First-principles data

RuIr in P6̄m2
functional: PET-OMAD-S (machine-learned potential)
G_VRH: 194.7 GPa
Hill Young's modulus E_H: 493.2 GPa
C11: 638.9 GPa
C12: 187.5 GPa
C13: 217.4 GPa
C33: 652.3 GPa

WRe in Pm3̄m
functional: PET-OMAD-S (machine-learned potential)
G_VRH: 91.26 GPa
Hill Young's modulus E_H: 250.6 GPa
C11: 397.7 GPa
C12: 294.8 GPa
C44: 133.9 GPa
Poisson's ratio (Voigt–Reuss–Hill average): 0.373

half-Heusler MgPdSb in F4̄3m
functional: PET-OMAD-S (machine-learned potential)
G_VRH: 28.01 GPa
Hill Young's modulus E_H: 75.61 GPa
C11: 115.5 GPa
C12: 68.23 GPa
C44: 31.35 GPa
Poisson's ratio (Voigt–Reuss–Hill average): 0.350

Li₇Mg in P6̄m2
functional: PET-OMAD-S (machine-learned potential)
G_VRH: 3.61 GPa
Hill Young's modulus E_H: 10.01 GPa
maximum phonon frequency at Γ (simulation cell): 327.8 cm^-1
mixing enthalpy (reference states: Mg and Li, both in space group P63/mmc): -10.60 meV atom⁻¹
Poisson's ratio (Voigt–Reuss–Hill average): 0.388
longitudinal wave speed c_L in a polycrystal: 5.126 km s⁻¹

Ti₂MoAl₅ in P4/mmm
functional: r²SCAN
G_VRH: 72.61 GPa
Hill Young's modulus E_H: 183.9 GPa
C11: 183.0 GPa
C12: 136.0 GPa
C13: 81.87 GPa
C33: 216.6 GPa

GaAs, at 6 GPa
functional: PBEsol
G_VRH: 45.20 GPa
Hill Young's modulus E_H: 117.3 GPa
C11: 136.9 GPa
C12: 76.79 GPa
C44: 59.45 GPa
expt.: GaAs (F-43m) at ambient pressure: shear modulus = 47 GPa (polycrystal, 298 K), Young's modulus = 116 GPa, C11 = 118.8 GPa (single crystal, 298 K, adiabatic), C12 = 53.2 GPa; GaAs (cubic, F-43m) at ambient pressure: C44 = 59.5 GPa

rock-salt LiCl in Fm-3m
functional: PBEsol
G_VRH: 23.99 GPa
Hill Young's modulus E_H: 58.69 GPa
C11: 64.36 GPa
C12: 20.87 GPa
C44: 25.61 GPa
expt.: shear modulus = 19.23 GPa (rock salt, 295 K, Hill average of measured single-crystal constants, ultrasonic pulse), Young's modulus = 47.97 GPa (NaCl structure, polycrystal, 298 K, Voigt-Reuss-Hill average of single-crystal constants, from single-crystal elastic constants), C11 = 49.4 GPa (rock-salt, single crystal, 298 K), C12 = 23.1 GPa (single crystal, 295 K), C44 = 24.95 GPa (single crystal, 295 K)

CsCl-type CaPd in Pm-3m
functional: PBEsol
G_VRH: 21.16 GPa
Hill Young's modulus E_H: 57.11 GPa
C11: 79.79 GPa
C12: 55.22 GPa
C44: 30.44 GPa
Poisson's ratio (Voigt–Reuss–Hill average): 0.350

ferroelectric LiTaO₃
functional: PBEsol
G_VRH: 91.42 GPa
Hill Young's modulus E_H: 222.4 GPa
C11: 234.8 GPa
C12: 50.46 GPa
C13: 85.27 GPa
expt.: shear modulus = 92.02 GPa (trigonal, 298 K, Hill average of measured adiabatic single-crystal elastic constants), Young's modulus = 200 GPa (approximate value), C11 = 233 GPa (296 K, ultrasonic velocities), C12 = 47 GPa (single crystal, 298 K, constant field), C13 = 80 GPa (trigonal, single crystal, 293 K, ultrasonic)

W₂Al₃ in I4/mmm
functional: PET-OMAD-S (machine-learned potential)
G_VRH: 40.14 GPa
Hill Young's modulus E_H: 111.0 GPa
C11: 176.4 GPa
C12: 175.8 GPa
C13: 110.4 GPa
C33: 276.2 GPa

CuAu-ordered InGaSb2 in P-4m2
functional: PBEsol
G_VRH: 24.24 GPa
Hill Young's modulus E_H: 61.99 GPa
maximum phonon frequency at Γ (simulation cell): 201.8 cm^-1
E_mix (ref. GaSb and InSb, both F4̄3m): 15.30 meV atom⁻¹
Poisson's ratio (Voigt–Reuss–Hill average): 0.279
longitudinal wave speed c_L in a polycrystal: 3.745 km s⁻¹

CsLi₃F₄ in Pm3̄m
functional: PBE
G_VRH: 15.90 GPa
Hill Young's modulus E_H: 41.20 GPa
maximum phonon frequency at Γ (simulation cell): 375.4 cm^-1
Poisson's ratio (Voigt–Reuss–Hill average): 0.296
longitudinal wave speed c_L in a polycrystal: 4.444 km s⁻¹
polycrystalline transverse sound velocity: 2.393 km s⁻¹

LaAuSb₂ in P4/nmm
functional: PET-OMAD-S (machine-learned potential)
G_VRH: 29.98 GPa
Hill Young's modulus E_H: 78.50 GPa
C11: 112.1 GPa
C12: 52.02 GPa
C13: 48.81 GPa
C33: 95.91 GPa

Hf₃CN₂ in P3̄m1
functional: PET-MAD-S 1.6 (machine-learned potential)
G_VRH: 149.9 GPa
Hill Young's modulus E_H: 366.0 GPa
C11: 411.0 GPa
C12: 108.9 GPa
C13: 137.9 GPa
C33: 371.9 GPa

NiCu₂ in Immm
functional: PET-OMAD-S (machine-learned potential)
G_VRH: 60.99 GPa
Hill Young's modulus E_H: 163.7 GPa
Poisson's ratio (Voigt–Reuss–Hill average): 0.342
longitudinal wave speed c_L in a polycrystal: 5.190 km s⁻¹
polycrystalline transverse sound velocity: 2.545 km s⁻¹
Debye temperature (elastic): 383.6 K

ScYN₂ in R3m
functional: PBEsol
G_VRH: 33.21 GPa
Hill Young's modulus E_H: 91.86 GPa
C11: 191.4 GPa
C12: 103.1 GPa
C13: 92.42 GPa

Mg₈Sn₃Si in Pm3̄m
functional: PBE
G_VRH: 28.04 GPa
Hill Young's modulus E_H: 69.32 GPa
maximum phonon frequency at Γ (simulation cell): 289.6 cm^-1
E_mix (ref. Mg₂Si and Mg₂Sn, both Fm3̄m): 14.35 meV atom⁻¹
Poisson's ratio (Voigt–Reuss–Hill average): 0.236
longitudinal wave speed c_L in a polycrystal: 5.033 km s⁻¹

GaAl2PN2 in P3m1
functional: PET-OMAD-S (machine-learned potential)
G_VRH: 64.60 GPa
Hill Young's modulus E_H: 166.5 GPa
C11: 212.6 GPa
C12: 89.22 GPa
C13: 71.92 GPa
C33: 301.9 GPa

In₂GaN₃ in P3̄m1
functional: PET-OMAD-S (machine-learned potential)
G_VRH: 91.21 GPa
Hill Young's modulus E_H: 234.3 GPa
C11: 308.0 GPa
C12: 144.7 GPa
C13: 89.35 GPa
C33: 369.7 GPa

cubic BAs in F4̄3m
functional: LDA
G_VRH: 132.1 GPa
Hill Young's modulus E_H: 305.0 GPa
C11: 287.2 GPa
C12: 76.94 GPa
C44: 153.9 GPa
maximum phonon frequency at Γ (simulation cell): 739.3 cm^-1
expt.: shear modulus = 128 GPa (zincblende, single crystal, averaged), Young's modulus = 388 GPa (cubic, single crystal), C11 = 291 GPa (single crystal, 295 K, picosecond interferometry), C12 = 76 GPa (single crystal, 295 K, picosecond interferometry), C44 = 149 GPa (zinc blende, single crystal, 300 K, picosecond ultrasonics with literature bulk modulus)

galena (PbS)
functional: LDA
G_VRH: 34.58 GPa
Hill Young's modulus E_H: 88.09 GPa
C11: 162.3 GPa
C12: 16.10 GPa
C44: 19.85 GPa
Poisson's ratio (Voigt–Reuss–Hill average): 0.274
expt.: shear modulus = 33 GPa (cubic, 293 K, polycrystal average from single-crystal data), Young's modulus = 70.2 GPa (300 K, ultrasonic pulse-echo), C11 = 127 GPa (rock salt, 300 K), C12 = 29.8 GPa (300 K), C44 = 24.8 GPa (galena, single crystal, 298 K), Poisson's ratio = 0.267 (isotropic-solid value)

antifluorite Na2Se in Fm-3m
functional: PBEsol
G_VRH: 15.24 GPa
Hill Young's modulus E_H: 38.06 GPa
C11: 45.88 GPa
C12: 14.96 GPa
C44: 15.09 GPa

HT-LiCoO₂
functional: PBEsol
G_VRH: 92.11 GPa
Hill Young's modulus E_H: 231.9 GPa
C11: 369.3 GPa
C12: 113.5 GPa
C13: 75.89 GPa
expt.: shear modulus = 80 GPa (pulse-echo ultrasound), Young's modulus = 191 GPa (nanoindentation)

GaBAsSb in R3m, +0.8% isotropic strain within the (0001) plane
functional: PBEsol
G_VRH: 57.24 GPa
Hill Young's modulus E_H: 138.1 GPa
C11: 160.4 GPa
C12: 37.20 GPa
C13: 31.36 GPa